Simulation summary

When Ru2CoAgAl4 in R-3m is calculated with GGA-PBE, the volume per atom is 13.6 Å^3/atom.
When VZrH3 in Cmcm, No. 63 is calculated with optB88-vdW, the DOS near EF (about ±0.2 eV) is 0.542 states/eV per atom, the spin polarization near EF is 22.64 % and the maximum atom-resolved spin moment is 0.493 μ_B.
When rock-salt SnSe in Fm-3m is calculated with GGA-PBEsol (remark: without LO-TO splitting), the top zone-centre optical mode is 39 1/cm.
We ran r²SCAN on Sn2Cu3Ag3 in Pm, No. 6 (+1.5% biaxial strain in the (001) plane, other dimensions held) and found that its DOS near EF (about ±0.2 eV) is 0.231 states/eV per atom.
We ran r2SCAN+rVV10 on Ga2B2N3As in Pmm2 and found that its volume per atom is 14.2 Å^3/atom.
We ran GGA-PBEsol on CoAg in P-6m2, No. 187 and found that its density is 10.08 g/cm3, its nearest-neighbor distance averaged over all atoms is 2.663 angstrom, its lattice parameter along the a axis is 2.663 angstrom, its lattice parameter c is 4.474 angstrom and its mean Co-site bond distance (CN = 12) is 2.689 angstrom.
We ran optB86b-vdW on Ta3Nb2N5 in Amm2 (+1% biaxial strain in the (001) plane) and found that its DOS near EF (about ±0.2 eV) is 0.051 states/eV per atom.
When WZ AlAs is calculated with GW (G0W0 from LDA), the computed band-gap energy is 2.12 eV. As measured, AlAs (zincblende) has a band gap of 2.23 eV (indirect, X valley).
We ran PET-OMat-S (machine-learned potential) on Ga5Sb4Bi in Cm and found that its frequency of the lowest Γ-point optical mode (negative values denote imaginary frequencies) is 27.75 1/cm.
When NbSbBr in P3m1, No. 156 is calculated with PBE+D3(BJ), the formation energy from the elements is -0.38 eV/atom.
When BaSnNb2O6 in P4/mmm (-1% biaxial strain in the (001) plane) is calculated with GGA-PBEsol, the lattice parameter along the a axis is 4.014 angstrom, the lattice parameter c is 8.141 angstrom, the density is 6.809 g/cm3, the nearest-neighbor distance averaged over all atoms is 2.179 angstrom, the shortest Sn–neighbor distance in the first coordination shell is 2.838 angstrom and the largest Sn–ligand distance in the first coordination shell is 2.840 angstrom.
When tetragonal TiPbO3 in P4mm, No. 99 (-0.5% biaxial strain in the (001) plane) is calculated with PET-MAD-S 1.6 (machine-learned potential) (remark: doubtful: it relaxed to a cell whose proportions differ from the given one's by over 8%), the volume per atom is 13.2 Å^3/atom. When unstrained TiPbO3 (P4mm) is measured, the volume is 12.62 Å³/atom (298 K, diffraction).
When PtFe2Ru in P4/mmm, No. 123 is calculated with SevenNet-0 (machine-learned potential) (remark: not the ground state), the frequency of the lowest Γ-point optical mode (negative values denote imaginary frequencies) is 97.34 1/cm.
We ran MEAM (force field) on PdNi7 in Pmmm (remark: without LO-TO splitting) and found that its top zone-centre optical mode is 307 1/cm.
When AgVOSe in Pmm2 is calculated with WC, the magnetization M is 0.47 μ_B/atom.
When SbB3N4 in Imm2, No. 44 is calculated with PBE+D3 (remark: doubtful: it includes the strain energy of another functional's geometry), the formation energy from the elements is -0.02 eV/atom.